tetragonal ordered Mg0.8Zn0.2Te in I-4m2 was studied in HSE06 hybrid DFT (remark: doubtful: it includes the strain energy of another functional's geometry), where its ΔE_f equals -0.94 eV per atom.
monoclinic InZnPd10 in C2/m was studied in GAM, where its V/N equals 16.2 Å³/atom.
Within DFT-LDA, CsGeSbBr6 in P312 is found to have a modulus of rigidity (Hill average) of 2.60 GPa, a Young's modulus (Voigt–Reuss–Hill average) of 7.11 GPa, a C11 of 25.01 GPa, a C12 of 18.93 GPa and a C13 of 12.16 GPa.
monoclinic VAlO4 in P2/c was studied in DFT (PBEsol), where its crystallographic density D_x equals 4.316 g/cc, its mean nearest-neighbour (NN) spacing equals 1.805 Å, its lattice parameter along the a axis equals 4.349 Å, its b equals 5.349 Å, its lattice parameter c equals 4.695 Å and its lattice angle β of the conventional cell equals 90.09 deg.
triclinic CdZn3O2SeS in P1 was studied in r2SCAN+D3(BJ)-ATM (remark: doubtful: it includes the strain energy of another functional's geometry), where its ΔE_f equals -1.14 eV per atom.
K2LiSb in R3m was studied in TASK, where its calculated band gap E_g equals 2.48 eV.
As measured, unstrained PbSe (Fm-3m) has a band gap of 0.27 eV (powder, diffuse reflectance). rock-salt PbSe in Fm-3m (+0.5% biaxial strain in the (110) plane) was studied in r2SCAN+rVV10, where its calculated band gap E_g equals 0.54 eV.
Ca2ZnF6 in P-3m1 was studied in HSE06 hybrid DFT, where its calculated band gap E_g equals 7.63 eV.
Within HSE06 hybrid DFT, HfPt2Au in I4/mmm (+0.5% biaxial strain in the (001) plane) is found to have a V/N of 16.7 Å³/atom.
Within TPSS, tetragonal InRhHf4 in P4/mmm is found to have a D(E) averaged from about 0.2 eV below to about 0.2 eV above E_F of 0.680 states/eV per atom.
Within PET-OMat-S (machine-learned potential), vacancy-ordered double perovskite PtCs2Br6 is found to have a V/N of 37.5 Å³/atom.
trigonal ordered In0.25Al0.75Sb in P3m1 (+3% biaxial strain in the (11-20) plane, other dimensions held) was studied in HSE06 hybrid DFT, where its calculated band gap E_g equals 0.91 eV.
Within HSE06 hybrid DFT, ZrIr2As2 in I4/mmm is found to have a calculated band gap E_g of 0.00 eV.
Y2C electride in R-3m (+1.6% biaxial strain in the (0001) plane, other dimensions held) was studied in PET-OMAD-S (machine-learned potential) (remark: without LO-TO splitting), where its maximum zone-center phonon frequency (no LO-TO splitting) equals 391 cm^-1.
thortveitite (Sc2Si2O7) in C2/m was studied in optB86b-vdW (remark: doubtful: it includes the strain energy of another functional's geometry), where its ΔE_f equals -3.37 eV per atom.
Within HSE12, rhombohedral AlHf2C in R3m is found to have a calculated band gap E_g of 0.00 eV.